Simulation summary

At the PBEsol level, wurtzite CdTe (P63mc) shows a mean atomic volume of 34.2 Å³/atom. In experiments on CdTe (F-43m), the volume is 34.01 Å³/atom (diffraction).
At the SevenNet-l3i5 (machine-learned potential) level, Sr2HfSnO6 (I4/m, No. 87) (under uniaxial strain of -2% in the [110] direction) shows a mean atomic volume of 13.7 Å³/atom.
At the PBEsol level, rutile germanium oxide (P4_2/mnm, No. 136) (ε_biax = -0.5% in the (001) plane) shows a mean atomic volume of 9.4 Å³/atom. Measurements on unstrained GeO2 (P42/mnm) find a volume of 9.26 Å³/atom (diffraction).
According to PBEsol, Hf2Ta2NbC5 (R-3m, No. 166) has a mean atomic volume of 11.4 Å³/atom.
According to LDA, WMoS2Te2 (Cm) (-0.75% biaxial strain in the (100) plane) has a mean atomic volume of 20.8 Å³/atom.
At the r2SCAN level, nickel monoarsenide (F-43m, No. 216) shows a mean atomic volume of 18.0 Å³/atom. When NiAs (P63/mmc) is measured, the volume is 14.07 Å³/atom (diffraction).
According to MACE-MPA-0 (machine-learned potential), carborundum (Cm, No. 8) has a mean atomic volume of 10.8 Å³/atom. Experiment gives SiC (R3m) a volume of 10.36 Å³/atom (diffraction).
At the rev-vdW-DF2 level, PbSi4C3Ge2 (R3m) shows a mean atomic volume of 15.3 Å³/atom.
According to PBE, NaCl-type tin monophosphide has a mean atomic volume of 21.9 Å³/atom.
At the PBE level, tetragonal perovskite potassium niobium oxide shows a mean atomic volume of 13.5 Å³/atom. Measurements on it find a volume of 12.98 Å³/atom (diffraction).
At the PET-OMat-S (machine-learned potential) level, wurtzite lithium fluoride shows a mean atomic volume of 10.3 Å³/atom. As measured, LiF (Fm-3m) has a volume of 8.17 Å³/atom (diffraction).
At the PET-OMAD-S (machine-learned potential) level, PbCdSe2 (R-3m) shows a mean atomic volume of 25.2 Å³/atom.
According to PET-OMat-S (machine-learned potential), Rb2WCl6 (Fm-3m, No. 225) has a mean atomic volume of 30.1 Å³/atom. When it is measured, the volume is 27.42 Å³/atom (293 K, diffraction).
At the optB88-vdW level, Ba2Si3Ge (Imm2, No. 44) (under uniaxial strain of +1.5% in the [010] direction) shows a mean atomic volume of 27.3 Å³/atom.
At the PET-OMat-S (machine-learned potential) level, NaLiFe2F6 (Amm2, No. 38) (remark: doubtful: it relaxed to a cell whose proportions differ from the given one's by over 8%) shows a mean atomic volume of 11.8 Å³/atom.
At the SevenNet-0+D3(BJ) (machine-learned potential) level, 15R-ZnS (R3m) shows a mean atomic volume of 19.5 Å³/atom. In the lab, it shows a volume of 19.85 Å³/atom (15-layer polytype, diffraction).
According to revPBE+D3(BJ), Sn5Ge11 (P3m1) (at 3 GPa) has a mean atomic volume of 25.1 Å³/atom.
According to GFN1-xTB (tight binding), Ga3AlO6 (Cm, No. 8) (at 7.5 GPa) has a mean atomic volume of 10.5 Å³/atom.
According to r2SCAN, HfTaNbC3 (P3m1, No. 156) has a mean atomic volume of 11.6 Å³/atom.
According to GFN1-xTB (tight binding), γ-Si3N4 (Fd-3m) (at 1.5 GPa) has a mean atomic volume of 9.0 Å³/atom. In the lab, Si3N4 (P63/m) at ambient pressure shows a volume of 10.40 Å³/atom (295 K, diffraction).
According to PBE+rVV10L, CdHgBe2S4 (P3m1, No. 156) (under uniaxial strain of -1.5% in the [0001] direction) has a mean atomic volume of 19.7 Å³/atom.
According to PET-MAD-S 1.6 (machine-learned potential), Ir2PtPdSi4 (Pm) (-1.6% biaxial strain in the (001) plane) has a mean atomic volume of 14.3 Å³/atom.
According to PBE, dhcp aluminium has a mean atomic volume of 16.5 Å³/atom. In the lab, Al (Fm-3m) shows a volume of 16.60 Å³/atom (diffraction).
At the r²SCAN+rVV10 level, thortveitite-type In2Ge2O7 (C2/m) shows a mean atomic volume of 12.9 Å³/atom. Experimentally, In2Ge2O7 (C2/m) has a volume of 12.73 Å³/atom (300 K, diffraction).